* Ga₃N₄Y [Pmm2]: HSE06 hybrid DFT theoretical VBM–CBM gap 2.55 eV
* MnTiV₂ [Immm], (0 1 0) facet, 12.4 Å film: r2SCAN meta-GGA theoretical VBM–CBM gap 0.00 eV
* AlGaNi₂Zr₈ [P422]: HSE06 hybrid DFT theoretical VBM–CBM gap 0.00 eV
* GaLaO₄Sr [I4mm]: HSE06 hybrid DFT theoretical VBM–CBM gap 4.82 eV
* CsI₃Ni [P6₃/mmc], (101̄0) facet, 20.5 Å film: MS-PBEl (remark: not the ground state) theoretical VBM–CBM gap 1.21 eV [lab value: bulk CsI3Ni (P63/mmc): optical gap = 1.47 eV (powder, diffuse reflectance)]
* CaInMg [P6̄2m], (101̄0) facet, 6.9 Å film: DFT (PBEsol) theoretical VBM–CBM gap 0.00 eV
* HfTaNiSi2 [C2/m], (010) surface, 5.7 Å film: HSE06 hybrid DFT theoretical VBM–CBM gap 0.00 eV
* CoSe₂ [Fd3̄m]: HSE06 hybrid DFT theoretical VBM–CBM gap 0.00 eV [lab value: CoSe2 (pyrite, Pa-3): band gap = 0 eV (a metal, no gap)]